{"compound": "WMoS4", "space_group": "Amm2", "method": "DFT-HSE06", "calculated Eg^dir [eV]": 1.47, "calculated band-gap energy (incl. SOC) [eV]": 1.45, "experiment": "Mo0.5W0.5S2 (alloy, P63/mmc): smallest direct gap 1.86 eV (300 K, A exciton transition energy, exciton binding not added); WMoS4 (alloy, P63/mmc): band gap 1.4 eV (photoluminescence at ambient conditions)"}
{"compound": "Mo3GaSi5(101)", "space_group": "Pnma, #62", "method": "DFT-r2SCAN", "electron work function [eV]": 4.39}
{"compound": "CuAlSi2P4", "space_group": "I-42m", "system": "neutral Cu vacancy, Cu-rich", "method": "DFT-r2SCAN", "defect formation enthalpy ΔHf [eV]": 1.65}
{"compound": "AlPO4", "space_group": "R-3, #148", "method": "r2SCAN+rVV10", "volume [A^3/atom]": 14.5, "experiment": "AlPO4 (P3221): volume 12.88 Å³/atom (298 K, diffraction)"}